Experimentally, unstrained SiC (6H, P63mc) has an electron mass of 0.61 m_e. 6H-SiC (P63mc) (+2% biaxial strain in the (0001) plane, other dimensions held) was studied in DFT-PBEsol (remark: doubtful: the result may have an error that comes from the set-up or the analysis), where its effective mass of electrons equals 0.45 mₑ.

ordered Mg0.5Zn0.5Se (Fd-3m) was studied in DFT-PBEsol, where its effective mass of electrons equals 0.22 mₑ.

Within PBE+D3, ordered Ga0.5Al0.5N (P3m1) is found to have a calculated band gap of 2.7 eV.

As measured, LiAlO2 (P41212) has a volume of 10.43 Å³/atom (345 K, diffraction). LiAlO2 (P3m1) was studied in DFT-PBEsol, where its V/N equals 10 Å³/atom.

Within DFT-PBE, ordered WGe0.5Si1.5 (C2/m) is found to have a calculated band gap of 0.0 eV.

When LiZnPS4 (I-4) at ambient pressure is measured, the volume is 20.96 Å³/atom (diffraction). LiZnPS4 (I-4) (at 2 GPa) was studied in DFT-PBE, where its V/N equals 21 Å³/atom.

CuFeI4 (Cm) was studied in DFT (LDA) (remark: doubtful), where its bulk modulus B_0 equals 28 GPa.

wurtzite AlP (P63mc) (at 1.5 GPa) was studied in r2SCAN+D3(BJ) (remark: without LO-TO splitting), where its highest optical phonon frequency at Γ equals 453 cm-1.

Within DFT-r2SCAN, Ta4WZr2C7 (Cm) is found to have a calculated band gap of 0.0 eV.

Within DFT-r2SCAN, ordered Cd0.75Zn0.25Se (Pm) is found to have an effective mass of electrons of 0.10 mₑ.

Within PBE0@PBE, BaPbSr2Hf4O12 (I4/mmm) (+1% biaxial strain in the (001) plane) is found to have a calculated smallest valence-to-conduction band gap at the same k-point of 5.995 eV.

Within DFT-PBE, TiO2 (P3221) (on the lattice of GeO2) (remark: doubtful) is found to have an average distance from each atom to its closest neighbor of 1.813 Å and an average Ti-site bond length (4 nearest neighbors) of 1.817 Å.